r2SCAN gives Al$_{3}$FePr$_{3}$Si$_{2}$ [P$\bar{6}$2m, #189] an enthalpy of formation of -0.55 eV per atom.
r²SCAN+rVV10 gives BiLiOCl$_{2}$ [P4/nmm, #129] an enthalpy of formation of -1.69 eV per atom.
r2SCAN gives AlNi$_{4}$La [Cmmm, #65] an enthalpy of formation of -0.42 eV per atom. As measured, AlNi4La (alloy, P6/mmm) has a formation enthalpy of -283.2 kJ/mol (298.15 K, solution calorimetry in HCl).
r2SCAN gives WNa$_{3}$O$_{4}$Br [P6$_{3}$mc, #186] an enthalpy of formation of -2.19 eV per atom.
r2SCAN gives MnP-type tungsten monophosphide [Pnma, #62] an enthalpy of formation of -0.38 eV per atom.
r²SCAN+rVV10 gives Cd$_{2}$Tl$_{2}$O$_{3}$ [P2$_{1}$/c, #14] an enthalpy of formation of -0.90 eV per atom.
r²SCAN+rVV10 gives RuB2 [Pmmn] an enthalpy of formation of -0.31 eV per atom.
HSE06+D3 predicts that ilmenite-type SnTiO$_{3}$ has an enthalpy of formation of -2.41 eV per atom.
r2SCAN gives Gd2O2(OH)Cl [Pm] an enthalpy of formation of -3.02 eV per atom.
r²SCAN+rVV10 gives Pt$_{3}$BaKSb$_{3}$ [P$\bar{6}$, #174] an enthalpy of formation of -0.45 eV per atom.
r2SCAN gives NaLaPd2 [Fm-3m] an enthalpy of formation of -0.46 eV per atom.
r2SCAN predicts that AlMgLaS$_{4}$ [Ama2, #40] has an enthalpy of formation of -1.83 eV per atom.
r2SCAN gives ZnYAsO [P4/nmm, #129] an enthalpy of formation of -2.04 eV per atom.
BEEF-vdW predicts that ordered Mg$_{0.25}$Cd$_{0.75}$S [P$\bar{4}$3m, #215] has an enthalpy of formation of -0.70 eV per atom.
r2SCAN predicts that Ir$_{2}$RhNi [I$\bar{4}$m2, #119] has an enthalpy of formation of -0.01 eV per atom.
r2SCAN gives CdKP [P4/nmm, #129] an enthalpy of formation of -0.48 eV per atom.